Simulation summary

At the r2SCAN+rVV10 level, CdB2SiO6 (R-3) shows a mean atomic volume of 9 Å³ per atom.

At the DFT (PBEsol) level, Ni2Sc2Ge (Immm) (biaxial ε∥ = +3%, (010) plane) shows a density of states within about 0.2 eV of the Fermi energy of 0.745 states/eV per atom, a strain energy of 18.50 meV per atom and an average in-plane stress (tensile positive) of 6.227 GPa.

At the rVV10 level, SiO2 (Ibam) (under an applied pressure of 6 GPa) (remark: without LO-TO splitting) shows a top zone-centre optical mode of 1014 cm-1. In experiments on SiO2 (rutile (stishovite), P42/mnm) at ambient pressure, the highest zone-centre phonon is 967 cm⁻¹ (Raman scattering).

At the HSE06 hybrid DFT level, V6AlGa (Pm-3) (on the lattice of V6AlSn) shows a total magnetic moment per atom of 0.5 Bohr magnetons per atom.

According to optB88-vdW, ZrHfS2Te2 (P3m1) has a mean atomic volume of 27 Å³ per atom.

At the r2SCAN meta-GGA level, SnSi5 (P3m1) (biaxial ε∥ = -1.5%, (0001) plane) shows a strain energy of 6.303 meV per atom and an average in-plane stress (tensile positive) of -3.082 GPa.

At the DFT-LDA level, AgLiSe (F-43m) shows a mean atomic volume of 18 Å³ per atom.

At the r2SCAN meta-GGA level, Si7C (I-42m) (at 10 GPa) (remark: without LO-TO splitting) shows a top zone-centre optical mode of 768 cm-1.

According to HSE06 hybrid DFT, SnGe2SSeTe (Cm) (remark: doubtful: it relaxed to a cell whose proportions differ from the given one's by over 8%) has a hole effective mass mh* harmonically averaged over directions of 0.282 m_0 and a mixing enthalpy with respect to Cm Ge3SSeTe and Cm Sn3SSeTe of -2.259 meV per atom.

At the PET-OMAD-S (machine-learned potential) level, Al4Ir5Nb (P4/mmm) shows a Hill shear modulus of 116.0 GPa, an E_Hill of 298.8 GPa, a C11 of 395.6 GPa, a C12 of 134.2 GPa, a C13 of 180.2 GPa and a C33 of 326.8 GPa.

At the r2SCAN meta-GGA level, ZnMg5O6 (P4/mmm) (+3% biaxial strain parallel to (001), zero out-of-plane strain) shows a strain energy of 18.83 meV per atom and an average in-plane stress (tensile positive) of 10.24 GPa.

According to PET-OMAD-S (machine-learned potential), AlYN2 (P3m1) (biaxial ε∥ = -1%, (10-10) plane) has an average lattice thermal conductivity at room temperature of 19.21 W/m·K, a basal-plane (⊥ c) lattice thermal conductivity at room temperature of 20.55 W/m·K, a c-axis κ_lat at room temperature of 16.53 W/m·K and a mean κ_lat of the monoisotopic crystal at room temperature of 19.21 W/m·K.